With DFT-PBE, we obtain for Na4H3F (Pm-3m) (-0.5% uniaxial strain along [110]) a calculated energy gap of 3.87 eV. Calculations on ZrWC (P3m1, no. 156) with DFT-r2SCAN yield a N(E) within ~0.2 eV of EF of 0.319 states/eV per atom and a mean carrier speed at the Fermi energy of 2.204 10⁵ m/s. With DFT-r2SCAN, we obtain for Ga6PAs5 (P3m1, no. 156) ((10-10) in-plane biaxial strain of +1.2%) a c-axis length of 19.87 Å, a mass density of 5.019 g/cm³, a mean nearest-neighbour distance of 2.434 Å, a minimum first-shell coordination distance d_min of As of 2.445 Å, a longest As bond length in the first coordination shell of 2.486 Å and an out-of-plane strain normal to (10-10) of -0.602 %. Calculations on BiVO4 (P4/nbm) (-1% biaxial strain in the (001) plane) with DFT-PBEsol yield a cell parameter a of 5.530 Å, a c-axis length of 4.844 Å, a mass density of 7.263 g/cm³, a mean nearest-neighbour distance of 1.849 Å, a minimum first-shell coordination distance d_min of O of 1.733 Å and a longest O bond length in the first coordination shell of 1.733 Å. Experimentally, unstrained BiVO4 (pucherite, Pbcn) has a density of 6.57 g/cm³. Calculations on InBNP (P3m1) (-2.4% biaxial strain in the (0001) plane, other dimensions held) with PET-MAD-S 1.6+D3(BJ) (machine-learned potential) (remark: without LO-TO splitting) yield a maximum zone-center phonon frequency (no LO-TO splitting) of 930 cm^-1. With vdW-DF-cx, we obtain for platinum monogermanide (F-43m, no. 216) a N(E) within ~0.2 eV of EF of 0.432 states/eV per atom, a mean carrier speed at the Fermi energy of 9.297 10⁵ m/s and an energy per atom referenced to the Pnma structure of 441.3 meV/atom. With r2SCAN+rVV10, we obtain for rock-salt titanium nitride (Fm-3m, no. 225) an E_f of -2.06 eV atom⁻¹. In the lab, it shows a formation enthalpy of -81 kcal/mol (NaCl type). With PW91, we obtain for Li2In3Sn2Pb (Pmmm, no. 47) ((001) in-plane biaxial strain of +1.5%) (remark: doubtful: it includes the strain energy of another functional's geometry) an E_strain of 0.815 meV/atom. With PET-OMAD-S (machine-learned potential), we obtain for palladium monosilicide (Fm-3m, no. 225) an energy per atom referenced to the P213 structure of 316.1 meV/atom. Calculations on defect chalcopyrite cadmium gallium telluride with PBEsol0 yield a calculated energy gap of 2.30 eV. Calculations on scandium aluminate (Pm-3m, no. 221) with MACE-MPA-0 (machine-learned potential) yield a cell volume per atom of 9.6 Å^3/atom. In experiments on ScAlO3 (Pnma), the volume is 9.30 Å³/atom (293 K, diffraction). With PBE+D3(BJ), we obtain for V2Mo2O11 (R-3m, no. 166) (uniaxially strained by -1% along [0001]) an average transverse strain of 0.120 %. Calculations on BaSrFeBiO6 (F-43m, no. 216) (P = 4 GPa) with DFT-PBEsol (remark: not the ground state; doubtful) yield a N(E) within ~0.2 eV of EF of 0.169 states/eV per atom and a spin polarisation near the Fermi level of -81.75 %. Calculations on InGaP2 (Pmn21, no. 31) ((001) in-plane biaxial strain of -2.25%) with DFT-r2SCAN (remark: without LO-TO splitting) yield a maximum zone-center phonon frequency (no LO-TO splitting) of 381 cm^-1. As measured, unstrained InGaP2 (alloy, F-43m) has a highest zone-centre phonon of 372 cm⁻¹ (infrared transmission). Calculations on BaPbZr2O6 (Pmm2, no. 25) (shear strain of +6.75% between the [001] and [100] directions) with DFT-PBE (remark: doubtful) yield a hole conductivity effective mass (directional harmonic mean) of 1.448 m_e. With DFT-PBEsol, we obtain for Sc3Ga2N5 (C2/m, no. 12) ((001) in-plane biaxial strain of -0.75%) a cell parameter a of 9.617 Å, a unit-cell parameter b of 4.405 Å, a c-axis length of 6.781 Å, a mass density of 5.453 g/cm³, a mean nearest-neighbour distance of 2.100 Å and a minimum first-shell coordination distance d_min of Ga of 2.051 Å. With PET-MAD-S 1.6 (machine-learned potential), we obtain for Al3NPSb (P3m1) an arithmetic mean of the Voigt and Reuss shear moduli of 26.52 GPa, an isotropic Young's modulus in the Voigt–Reuss–Hill (VRH) scheme of 71.61 GPa, a stiffness matrix element C11 of 98.73 GPa, a stiffness matrix element C12 of 65.80 GPa, a stiffness matrix element C13 of 54.81 GPa and a stiffness matrix element C33 of 188.7 GPa. Calculations on a sheet of GeSnS4 with DFT-PBEsol yield an E_vac − E_VBM of 6.48 eV. Calculations on HfZr4N5 (I4/m, no. 87) with MACE-MPA-0 (machine-learned potential) yield an E_f of -1.76 eV atom⁻¹. With PBE+U, we obtain for MgZnO2 (P3m1) (remark: without LO-TO splitting) a maximum zone-center phonon frequency (no LO-TO splitting) of 527 cm^-1. With r2SCAN+D3(BJ), we obtain for B4N3P (P-6m2, no. 187) a calculated lowest direct bandgap of 0.206 eV. With DFT-PBE, we obtain for Sc3AlO6 (R3, no. 146) a mass density of 3.867 g/cm³, a mean nearest-neighbour distance of 1.990 Å, a cell parameter a of 5.238 Å, a c-axis length of 13.98 Å and a mean Sc-site bond distance (CN = 6) of 2.141 Å. Calculations on HfZr2Nb2N5 (R3m, no. 160) ((0001) in-plane biaxial strain of -0.8%) with revTPSS yield a N(E) within ~0.2 eV of EF of 0.344 states/eV per atom. Calculations on Sc3InN4 (Cmmm) (-1% uniaxial strain along [001]) with SevenNet-0 (machine-learned potential) yield a cell volume per atom of 11.7 Å^3/atom. With DFT-r2SCAN, we obtain for Ag3In3Bi2 (Pm, no. 6) a cell parameter a of 5.667 Å, a unit-cell parameter b of 4.553 Å, a c-axis length of 7.908 Å, a mass density of 9.076 g/cm³, a mean nearest-neighbour distance of 2.914 Å and a β (conventional cell) of 103.1 deg. Calculations on barium disulfide (C2/c, no. 15) ((001) in-plane biaxial strain of +1%) with WC yield a calculated energy gap of 1.29 eV. Experimentally, BaS2 (C2/c) has a band gap of 2.72 eV (nanostructure, diffuse reflectance). With PET-MAD-S 1.6+D3(BJ) (machine-learned potential), we obtain for Rb2TaNbS6 (Fm-3m, no. 225) an E_f of -1.29 eV atom⁻¹. Calculations on TeMoO6 (P4mm, no. 99) with DFT-r2SCAN yield a cell volume per atom of 13.5 Å^3/atom. Calculations on Sc3AlN4 (P4/mmm, no. 123) (uniaxially strained by +2.4% along [110]) with BLYP yield an E_strain of 4.991 meV/atom and a σ (uniaxial, tension positive) of 5.848 GPa. Calculations on Ho3Cr3GeSi5 (Imm2, no. 44) with DFT-PBE yield an E_f of -0.47 eV atom⁻¹. With GFN1-xTB (tight binding), we obtain for GeSi2 (Cm) a cell volume per atom of 22.8 Å^3/atom. With SevenNet-0 (machine-learned potential), we obtain for rutile zinc fluoride (P42/mnm, no. 136) an E_f of -2.28 eV atom⁻¹. In experiments on it, the formation enthalpy is -2.641 eV/atom (298 K, fluorine bomb calorimetry).